{"compound": "W2MoSi6", "space_group": "C2/m", "system": "As substituting for Si (next to 3 Mo, 5 Si and 2 W), 1 in 18", "method": "DFT (PBE)", "unit-cell parameter a [angstrom]": 8.530, "cell length b [angstrom]": 3.238, "cell length c [angstrom]": 9.703, "⟨d⟩ from the doped site to its 10 NNs [angstrom]": 2.668, "relative change in mean atomic volume [%]": 0.964}
{"compound": "MoMg₂N₂Cl", "space_group": "P6̄m2, No. 187", "method": "DFT (PBEsol)", "unit-cell parameter a [angstrom]": 3.066, "cell length c [angstrom]": 9.625}
{"compound": "ordered Hf₀.₅Zr₀.₅C", "space_group": "R3̄m, No. 166", "system": "F at the C position, 7.14% F", "method": "DFT (PBE)", "unit-cell parameter a [angstrom]": 3.317, "cell length c [angstrom]": 16.27, "⟨d⟩ from the doped site to its 6 NNs [angstrom]": 2.482, "relative change in mean atomic volume [%]": 0.878}
{"compound": "ordered Zr₀.₅Ti₀.₅O₂", "space_group": "Pmn2₁, No. 31", "method": "DFT (PBEsol)", "unit-cell parameter a [angstrom]": 3.889, "cell length b [angstrom]": 6.233, "cell length c [angstrom]": 9.272, "crystal density [g/cm³]": 3.001, "⟨dNN⟩ [angstrom]": 1.882, "shortest interatomic distance [angstrom]": 1.789, "measured": "Zr0.5Ti0.5O2 (orthorhombic, Pbcn): density 5.15 g/cm³ (theoretical density from unit cell)"}
{"compound": "FeB-type TiSi", "space_group": "Pnma, No. 62", "system": "Ni at the Ti position, 1 in 16", "method": "DFT (PBE)", "unit-cell parameter a [angstrom]": 6.512, "cell length b [angstrom]": 3.644, "cell length c [angstrom]": 4.990, "⟨d⟩ from the doped site to its 7 NNs [angstrom]": 2.569, "relative change in mean atomic volume [%]": -0.730}
{"compound": "scheelite NbLaO₄", "method": "r2SCAN meta-GGA", "unit-cell parameter a [angstrom]": 5.403, "cell length c [angstrom]": 11.61}
{"compound": "nitratine (NaNO3)", "space_group": "R-3c", "method": "r2SCAN meta-GGA", "unit-cell parameter a [angstrom]": 5.075, "cell length c [angstrom]": 16.38, "measured": "a = 5.075, c = 17.07 Å (diffraction)"}
{"compound": "InNaSe₂", "space_group": "R3̄m, No. 166", "system": "P at the Se position, 1 in 14", "method": "DFT (PBEsol)", "unit-cell parameter a [angstrom]": 3.940, "cell length c [angstrom]": 21.05, "⟨d⟩ from the doped site to its 6 NNs [angstrom]": 2.816, "relative change in mean atomic volume [%]": -0.494}
{"compound": "WHfCN", "space_group": "P3m1, No. 156", "method": "DFT (PBEsol)", "unit-cell parameter a [angstrom]": 2.970, "cell length c [angstrom]": 5.758, "crystal density [g/cm³]": 14.66, "⟨dNN⟩ [angstrom]": 2.203, "shortest interatomic distance [angstrom]": 2.160}
{"compound": "SrCaH4", "space_group": "P4/mmm", "method": "DFT (PBEsol)", "unit-cell parameter a [angstrom]": 3.943, "cell length c [angstrom]": 5.604}
{"compound": "Ge-IV", "system": "substitutional Si, 1 in 32", "method": "DFT (PBE)", "unit-cell parameter a [angstrom]": 7.049, "⟨d⟩ from the doped site to its 4 NNs [angstrom]": 2.462, "relative change in mean atomic volume [%]": -0.572}
{"compound": "Pd₂Pt", "space_group": "P3̄m1, No. 164", "system": "Co at the Pd position (next to 12 Pd), 1 in 16", "method": "DFT (PBE)", "unit-cell parameter a [angstrom]": 2.776, "cell length c [angstrom]": 13.71, "⟨d⟩ from the doped site to its 12 NNs [angstrom]": 2.752, "relative change in mean atomic volume [%]": -0.800}